First-principles data

When Ta₃Ga₂ (P4/mbm, tetragonal) is calculated with DFT (r2SCAN) (remark: doubtful: it includes the strain energy of another functional's geometry), the formation energy is -0.36 eV/atom. When Ti₅Si (R32, rhombohedral) is calculated with DFT-PBEsol, the formation energy is -0.33 eV/atom. When ordered RaBe₂As₀.₅P₁.₅ (Amm2, orthorhombic) is calculated with PET-MAD-S 1.6 (machine-learned potential), the formation energy is -0.76 eV/atom. When WIr₃ (Pm3̄m, cubic) is calculated with DFT (r2SCAN), the lowest optical phonon at the zone centre (negative if imaginary) is 103.4 cm⁻¹. When WZnAl₂ (I4̄m2, tetragonal) ((001) plane strained biaxially by +1%) is calculated with DFT-PBEsol, the lowest optical phonon at the zone centre (negative if imaginary) is 137.0 cm⁻¹. We ran DFT-PBEsol on InGaNBi (Pm) and found that its mean distance from the Bi site to its 4 nearest neighbours is 3.161 Å. We ran r2SCANh+SOC on ordered RbAuSe₀.₅S₀.₅ (Amm2, orthorhombic) and found that its volume is 31.6 Å³/atom. When SrZn₂GaSn (Imm2, orthorhombic) is calculated with DFT-PBEsol, the formation energy is -0.36 eV/atom. We ran DFT (r2SCAN) on ZnGaAsS (R3m, rhombohedral) and found that its lattice constant a is 3.921 Å, its lattice constant c is 19.16 Å, its density is 4.727 g/cm³, its mean distance to the nearest neighbour is 2.376 Å, its shortest distance from As to its first shell of neighbours is 2.406 Å and its longest distance from As to its first shell of neighbours is 2.427 Å. When ZrPtSi (Pnma, orthorhombic) is calculated with DFT-PBEsol (remark: without LO-TO splitting), the highest zone-center phonon frequency is 388 cm-1. We ran HSE06+BSE on cubic perovskite KTO (under +2.4% shear between [001] and [110]) and found that its refractive index at 589 nm with excitons is 2.349. When unstrained KTaO3 (Pm-3m) is measured, the refractive index is 2.152 (single crystal, refractive index at 1539 nm). When PtZnSi₄N₄ (P4₂/mcm, tetragonal) is calculated with DFT-PBEsol, the theoretical smallest direct gap is 1.577 eV. When ordered Sc₀.₃₇₅In₀.₃₇₅Ga₀.₂₅N (P2/m, monoclinic) ((010) plane strained biaxially by -1.2%) is calculated with r2SCAN+D3(BJ)+SOC, the volume is 11.1 Å³/atom. We ran GFN1-xTB (tight binding) on InGa₃P₃Bi (R3m, rhombohedral) and found that its bulk modulus is 60 GPa. When Sr₂CuAgP₂ (P6̄m2, hexagonal) is calculated with DFT (r2SCAN), the volume is 22.1 Å³/atom. When ordered Cd₀.₂Zn₀.₈Se₀.₄Te₀.₆ (R3m, rhombohedral) (under uniaxial strain of +2% in the [11̄00] direction, other dimensions fixed) is calculated with HISS+SOC, the theoretical band gap is 1.15 eV. We ran DFT-PBEsol on RbYIn₂F₆ (R3, rhombohedral) and found that its lattice constant a is 6.702 Å, its lattice constant c is 16.33 Å, its density is 4.062 g/cm³, its mean distance to the nearest neighbour is 2.289 Å, its shortest distance from F to its first shell of neighbours is 2.152 Å and its longest distance from F to its first shell of neighbours is 2.411 Å. When Pd₃In₂ (P3̄m1, trigonal) is calculated with r2SCAN+SOC, the formation energy is -0.43 eV/atom. When 4H-tin(IV) sulfide (P6₃mc, hexagonal) (under +1.12% shear between [11̄00] and [0001]) is calculated with DD-r2SCANH, the theoretical smallest direct gap is 2.620 eV. Experimentally, unstrained SnS2 (CdI2 type, P-3m1) has a smallest direct gap of 2.88 eV (single crystal, forbidden direct transitions, optical absorption). When RbCsHgTe (F4̄3m, cubic) is calculated with DFT (r2SCAN), the mean electron effective mass is 0.35 m_e. When MgInAlSe3S (P1) is calculated with DFT-PBEsol, the static dielectric constant is 8.9. We ran TM on In₃Zn (Pm3̄m, cubic) and found that its formation energy is 0.09 eV/atom. We ran hybrid DFT (HSE06) on LiBa₄AgC₂O₁₀ (I4̄2m, tetragonal) and found that its lowest optical phonon at the zone centre (negative if imaginary) is 30.71 cm⁻¹. When CaPbSe₂ (R3̄m, rhombohedral) is calculated with hybrid DFT (HSE06), the theoretical smallest direct gap is 2.024 eV and the hole mass (harmonic mean over directions) is 0.299 m_e.